r2SCAN meta-GGA predicts that tetragonal CdHPd (P4/mmm) has an atomic volume of 12.8 Å³ per atom.
As measured, TiCrP (P-62m) has a volume of 12.96 Å³/atom (diffraction). r2SCAN meta-GGA gives TiCrP (Pnma) (no spin) an atomic volume of 12.8 Å³ per atom.
r2SCAN+rVV10 gives InRhI6 (R-3) an atomic volume of 33.6 Å³ per atom.
r2SCANh predicts that Ca2P3I (C2/c) has an atomic volume of 29.5 Å³ per atom.
r2SCAN+U predicts that tetragonal CeF4K (I41/amd) has an atomic volume of 16.7 Å³ per atom.
r2SCAN+U gives rhombohedral FeO7ScZn4 (R3m) an atomic volume of 11.6 Å³ per atom.
DFT (PBE) gives inverse spinel nickel aluminate (Imma) an atomic volume of 9.5 Å³ per atom.
r2SCAN meta-GGA predicts that orthorhombic cesium tetrafluoroaurate (Immm) has an atomic volume of 18.9 Å³ per atom.
r2SCAN meta-GGA gives trigonal LiSi2YZn2 (P-3m1) an atomic volume of 16.9 Å³ per atom.
As measured, LaSi (Pnma) has a volume of 25.16 Å³/atom (diffraction). r2SCAN meta-GGA gives LaSi (Cmcm) an atomic volume of 25.9 Å³ per atom.
r2SCAN+U predicts that Na3FeO4 (I-42m) has an atomic volume of 14.6 Å³ per atom.
r2SCAN meta-GGA predicts that tetragonal Bi2SrZn (I4/mmm) (treated as non-magnetic) has an atomic volume of 30.0 Å³ per atom.
DFT (PBE) gives LiCuFeF6 (P42nm) an atomic volume of 11.5 Å³ per atom.
r2SCAN meta-GGA predicts that gamma-Nb4N3 (I4/mmm) has an atomic volume of 11.9 Å³ per atom.
r2SCANh predicts that tetragonal Ac2F4Se (P4mm) has an atomic volume of 20.9 Å³ per atom.
BEEF-vdW gives monoclinic FFeH2O2 (C2) an atomic volume of 9.5 Å³ per atom.
DFT (PBE) gives RhPd7 (Fm-3m) an atomic volume of 15.2 Å³ per atom.
Measurements on HgWO4 (C2/c) find a volume of 13.47 Å³/atom (295 K, diffraction). r2SCAN+rVV10 gives monoclinic mercury tungstate (C2/c) an atomic volume of 13.3 Å³ per atom.
DFT (PBEsol) predicts that orthorhombic BaO4Ru (Pnma) has an atomic volume of 15.9 Å³ per atom.
r2SCAN+rVV10 predicts that trigonal C4NaSn (P-3m1) has an atomic volume of 15.9 Å³ per atom.
HSE06 hybrid DFT predicts that CdPtO3 (P6322) has an atomic volume of 13.4 Å³ per atom.
r2SCAN+rVV10 gives triclinic Cl2F2O2 (P1) an atomic volume of 17.0 Å³ per atom.
r2SCAN meta-GGA gives half-Heusler PdSbY an atomic volume of 23.7 Å³ per atom.
Experiment gives RbF (Fm-3m) a volume of 22.43 Å³/atom (diffraction). HSE06 hybrid DFT gives rock-salt RbF (Fm-3m) an atomic volume of 23.0 Å³ per atom.